Within DFT (LDA), PbGeO4 [Cmmm, no. 65] is found to have a V/N of 11.4 Å3/atom.
Within SevenNet-0 (machine-learned potential), WMoO6 [P4cc] (+0.5% biaxial strain in the (001) plane) is found to have a V/N of 14.5 Å3/atom.
L21 Co2FeSi was studied in DFT-PBE, where its V/N equals 11.1 Å3/atom.
Within CHGNet 0.3.0+D3(BJ) (machine-learned potential), In5Sc3N8 [Cmm2, no. 35] (-1.5% isotropic strain within the (010) plane) is found to have a V/N of 15.1 Å3/atom.
Within r²SCAN+rVV10, Zn2SeS [P-4m2] is found to have a V/N of 20.9 Å3/atom.
Within DFT-PBE, In2O2Te [I4/mmm, no. 139] is found to have a V/N of 18.5 Å3/atom.
Al2InGa3N3P3 [P31m] was studied in DFT-PBEsol, where its V/N equals 15.8 Å3/atom.
Within MACE-MPA-0 (machine-learned potential), TaNbN2 [C2/m, no. 12] (+1.5% isotropic strain within the (001) plane) is found to have a V/N of 11.0 Å3/atom.
Within DFT-r2SCAN, Sc4Mn7Al [P-3m1, no. 164] (uniaxially strained by -1% along [11-20]) is found to have a V/N of 14.0 Å3/atom.
NaAg3Li4S4 [P-43m, no. 215] (-1% isotropic strain within the (001) plane) was studied in DFT (LDA), where its V/N equals 17.0 Å3/atom.
aluminium arsenide (AlAs) (-3% isotropic strain within the (001) plane) was studied in DFT-PBEsol, where its V/N equals 22.2 Å3/atom. When unstrained AlAs (F-43m) is measured, the volume is 22.67 Å³/atom (diffraction).
Within DFT-PBEsol, Ca2CdZnO4 [Pmm2, no. 25] is found to have a V/N of 12.4 Å3/atom.